First-principles data

| Crystal | Space group | Case | measured | Functional | Remark | Result |
|---|---|---|---|---|---|---|
| BaPbHf2O6 | P4/mmm | at 10 GPa | - | rSCAN | doubtful | directionally averaged hole effective mass (harmonic mean) 1.490 m_0 |
| hcp Cd | - | - | volume = 21.59 Å³/atom (diffraction) | GGA-PBEsol | - | volume per atom 21.4 Å3/atom |
| BSb | - | free-standing 2D crystal, biaxial in-plane strain ε = +2.4% | - | PBE+D3(BJ) | - | valence band maximum below the vacuum level 4.61 eV |
| ferroelectric LiNbO3 | - | - | LiNbO3 (R-3): highest zone-centre phonon = 738 cm⁻¹ (powder, Raman scattering) | MACE-MPA-0 (machine-learned potential) | without LO-TO splitting | highest-frequency Γ mode without LO–TO splitting 844 1/cm |
| L10 PdFe | - | - | - | MACE-MPA-0 (machine-learned potential) | - | ΔHf -0.05 eV/atom |
| rock-salt PbTe | Fm-3m | - | volume = 33.61 Å³/atom (298 K, diffraction) | rev-vdW-DF2 | - | volume per atom 36.0 Å3/atom |
| rock-salt NaBr | - | - | volume = 26.65 Å³/atom (305 K, diffraction) | r²SCAN | - | volume per atom 26.1 Å3/atom |
| Sc2InAl2N5 | R-3m | +1.5% shear strain between [11-20] and [1-100] | - | GGA-PBE | - | directionally averaged hole effective mass (harmonic mean) 0.630 m_0; E(ε) − E(0) 1.052 meV per atom; shear stress component 2.120 GPa |
| HfSeTe | - | free-standing 2D crystal, biaxial in-plane strain ε = +1.5% | - | GGA-PBEsol | without LO-TO splitting | highest-frequency Γ mode without LO–TO splitting 205 1/cm |
| Pt2Ni2SiGe3 | Pm | -2% biaxial strain in the (001) plane | - | GGA-PBEsol | - | volume per atom 14.1 Å3/atom |
| SnSi2C3 | P3m1 | - | - | PET-OMat-S (machine-learned potential) | - | elastic modulus C44 114.3 GPa; ν_VRH 0.193; Vickers hardness (empirical model) 19.65 GPa; longitudinal sound speed in the polycrystalline material 8.523 km/s; transverse elastic wave velocity in the polycrystal 5.255 km/s; Debye temperature (elastic) 746.0 K |
| Si3Sn | P-4m2 | +1.6% biaxial strain in the (001) plane, other dimensions held | - | GGA-PBEsol | - | theoretical smallest direct gap 0.394 eV |
| ordered CdSe0.25S0.75 | P4/mmm | - | - | rev-vdW-DF2 | - | volume per atom 21.1 Å3/atom |
| BaFCl | P4/nmm | - | - | GW (G0W0 from PBE) | - | theoretical smallest direct gap 7.922 eV |
| CdS | Cmc2_1 | - | CdS (F-43m): volume = 24.81 Å³/atom (diffraction) | PET-OMat-S (machine-learned potential) | - | volume per atom 26.2 Å3/atom |
| RuCo4Si10 | I4/mmm | +2% biaxial strain in the (001) plane | - | GGA-PBE | - | density of electronic states g(E) within roughly 0.4 eV on either side of the Fermi level 0.419 states/eV per atom; E(ε) − E(0) 4.928 meV per atom; average in-plane stress (tensile positive) 2.944 GPa |
| ordered Na0.25Rb0.75H | Pmmm | uniaxial strain ∥ [010]: -0.5% | - | DFT-LDA | - | directionally averaged hole effective mass (harmonic mean) 0.631 m_0 |
| ordered Ga0.5Al0.5As0.5Sb0.5 | P3m1 | - | - | PET-MAD-S 1.6 (machine-learned potential) | - | volume per atom 26.2 Å3/atom |
| ordered GeSe0.75S0.25 | Pm-3m | - | - | MACE-MPA-0 (machine-learned potential) | - | isotropic shear modulus μ (Hill approximation) 33.61 GPa; Young's modulus E in the Hill approximation 85.68 GPa; elastic modulus C11 159.7 GPa; elastic modulus C12 15.16 GPa; elastic modulus C44 18.98 GPa; ν_VRH 0.275 |
| CuFe11O17 | Cm | - | - | r²SCAN | - | largest single-site spin moment (m_max) 4.060 μ_B |
| LaMnSi | P4/nmm | AFM stacking of FM (110) layers | LaMnSi (PbFCl type, P4/nmm): saturation moment per atom = 0.08 μB | r²SCAN | - | magnetization M 0.00 μ_B/atom |
| SnSe | - | sheet | - | HSE06@PBE | - | valence band maximum below the vacuum level 4.32 eV |
| Ti4CoAl7 | Imm2 | - | - | SCAN | - | density of electronic states g(E) within roughly 0.4 eV on either side of the Fermi level 0.575 states/eV per atom |
| ordered Hf0.25Zr0.75O2 | Pm | -2.4% equibiaxial strain in (001) | - | HSE06@PBE | - | theoretical smallest direct gap 6.286 eV |
| rhombohedral B4C | R-3m | - | - | DFT-LDA | - | volume per atom 7.1 Å3/atom |
| Ag2CoSnO4 | C2/m | AFM stacking of FM (010) layers | - | DFT-LDA | doubtful | density of electronic states g(E) within roughly 0.4 eV on either side of the Fermi level 0.521 states/eV per atom |
| MnO2 | Pnnm | uniaxial strain ∥ [001]: +3% | unstrained MnO2 (β, P42/mnm): band gap = 0.26 eV | GGA-PBEsol | - | theoretical band gap Eg 0.00 eV |
| PbSi3C2Ge2 | Amm2 | - | - | r²SCAN | - | ΔHf 0.50 eV/atom |
| ordered BaAl2As0.5P1.5 | P2_1 | uniaxial strain ∥ [100]: -1% | - | PBE+D4 | - | volume per atom 23.8 Å3/atom |
| ordered PbZrSe1.5Te1.5 | Amm2 | - | - | DFT-LDA | doubtful: the k-mesh, or the interpolation on it, may be too coarse | density of electronic states g(E) within roughly 0.2 eV on either side of the Fermi level 0.246 states/eV per atom |
| Ta4NiS8 | P-3m1 | - | - | PBE+D3(BJ) | - | ΔHf -1.10 eV/atom |
| rhombohedral Ba2BiTaO6 | - | - | - | r²SCAN+D3(BJ)-ATM | - | relative energy E_rel (reference: Fm-3m structure) -15.73 meV per atom |